{"compound": "ScAuGa", "space_group": "No. 186", "method": "PET-MAD-S 1.6 (machine-learned potential)", "wavenumber of the lowest-lying optical phonon at the Brillouin zone centre (negative if imaginary) [1/cm]": 72.54}
{"compound": "Ca2HfRuO6", "space_group": "No. 12", "method": "SevenNet-0 (machine-learned potential)", "wavenumber of the lowest-lying optical phonon at the Brillouin zone centre (negative if imaginary) [1/cm]": 68.49}
{"compound": "BaPbSO6", "space_group": "No. 216", "method": "MACE-MPA-0 (machine-learned potential)", "wavenumber of the lowest-lying optical phonon at the Brillouin zone centre (negative if imaginary) [1/cm]": 34.57}
{"compound": "t-HfO2", "system": "+1% uniaxial strain along [001]", "method": "PBE", "wavenumber of the lowest-lying optical phonon at the Brillouin zone centre (negative if imaginary) [1/cm]": 28.86}
{"compound": "ZrSiS", "space_group": "No. 129", "system": "+1.6% uniaxial strain along [100]", "method": "PBE", "remark": "doubtful: differences from other cells or methods may come from unequal k-meshes, smearings or other settings", "wavenumber of the lowest-lying optical phonon at the Brillouin zone centre (negative if imaginary) [1/cm]": 125.0}
{"compound": "Th2AsO2I", "space_group": "No. 99", "method": "MACE-MPA-0 (machine-learned potential)", "wavenumber of the lowest-lying optical phonon at the Brillouin zone centre (negative if imaginary) [1/cm]": 60.77}
{"compound": "SiGe", "space_group": "No. 166", "method": "Tersoff (force field)", "wavenumber of the lowest-lying optical phonon at the Brillouin zone centre (negative if imaginary) [1/cm]": 142.7}
{"compound": "2H-SiC", "space_group": "P63mc", "system": "at 5 GPa", "method": "PBEsol", "wavenumber of the lowest-lying optical phonon at the Brillouin zone centre (negative if imaginary) [1/cm]": 252.4, "mean clamped-ion dielectric constant": 7.073, "measured": "SiC (P63mc) at ambient pressure: electronic permittivity = 6.84 (along c, long-wavelength limit of Cauchy fit to measured indices)"}
{"compound": "Zr3Ge3N8", "space_group": "No. 146", "method": "PET-OMat-S (machine-learned potential)", "wavenumber of the lowest-lying optical phonon at the Brillouin zone centre (negative if imaginary) [1/cm]": 74.52}
{"compound": "1T-NiTe2", "space_group": "No. 164", "method": "optB88-vdW", "wavenumber of the lowest-lying optical phonon at the Brillouin zone centre (negative if imaginary) [1/cm]": 93.82}
{"compound": "WMoN2", "space_group": "No. 25", "system": "+1.5% uniaxial strain along [010], other dimensions held", "method": "r²SCAN", "wavenumber of the lowest-lying optical phonon at the Brillouin zone centre (negative if imaginary) [1/cm]": 86.72}
{"compound": "Ga2SeS", "space_group": "R3m", "method": "SevenNet-l3i5+D3(BJ) (machine-learned potential)", "wavenumber of the lowest-lying optical phonon at the Brillouin zone centre (negative if imaginary) [1/cm]": 51.17}
{"compound": "InGaP2", "space_group": "No. 31", "system": "-2.25% biaxial strain in the (001) plane", "method": "PBE", "wavenumber of the lowest-lying optical phonon at the Brillouin zone centre (negative if imaginary) [1/cm]": 59.35}
{"compound": "B2 AuCd", "space_group": "Pm-3m", "system": "+0.8% biaxial strain in the (001) plane", "method": "PET-MAD-S 1.6 (machine-learned potential)", "wavenumber of the lowest-lying optical phonon at the Brillouin zone centre (negative if imaginary) [1/cm]": 109.7}
{"compound": "Cd5S3SeTe", "space_group": "No. 44", "method": "MACE-MPA-0 (machine-learned potential)", "wavenumber of the lowest-lying optical phonon at the Brillouin zone centre (negative if imaginary) [1/cm]": 30.50}
{"compound": "Sc3InN4", "space_group": "No. 123", "system": "+2% uniaxial strain along [100], other dimensions held", "method": "PBEsol", "wavenumber of the lowest-lying optical phonon at the Brillouin zone centre (negative if imaginary) [1/cm]": 115.9}
{"compound": "Y2ScInN4", "space_group": "No. 119", "system": "+4.5% biaxial strain in the (001) plane", "method": "PBE", "wavenumber of the lowest-lying optical phonon at the Brillouin zone centre (negative if imaginary) [1/cm]": -168.0}
{"compound": "wurtzite AlN", "space_group": "P63mc", "method": "vdW-DF-C09", "wavenumber of the lowest-lying optical phonon at the Brillouin zone centre (negative if imaginary) [1/cm]": 232.1}
{"compound": "InGaSb2", "space_group": "No. 156", "method": "PBEsol", "wavenumber of the lowest-lying optical phonon at the Brillouin zone centre (negative if imaginary) [1/cm]": 30.40}
{"compound": "NiPtCu6", "space_group": "No. 225", "method": "r²SCAN", "wavenumber of the lowest-lying optical phonon at the Brillouin zone centre (negative if imaginary) [1/cm]": 92.15}
{"compound": "HgZn", "space_group": "P-6m2", "method": "PBE", "wavenumber of the lowest-lying optical phonon at the Brillouin zone centre (negative if imaginary) [1/cm]": 95.15}
{"compound": "PbSiPSb", "space_group": "R3m", "method": "rev-vdW-DF2", "wavenumber of the lowest-lying optical phonon at the Brillouin zone centre (negative if imaginary) [1/cm]": 42.09}
{"compound": "Ga2AlAs2Sb", "space_group": "P3m1", "method": "PET-OMat-S (machine-learned potential)", "wavenumber of the lowest-lying optical phonon at the Brillouin zone centre (negative if imaginary) [1/cm]": 46.14}
{"compound": "NiAs-type PtSn", "space_group": "No. 194", "system": "-1% uniaxial strain along [11-20]", "method": "MACE-MPA-0 (machine-learned potential)", "wavenumber of the lowest-lying optical phonon at the Brillouin zone centre (negative if imaginary) [1/cm]": 77.43}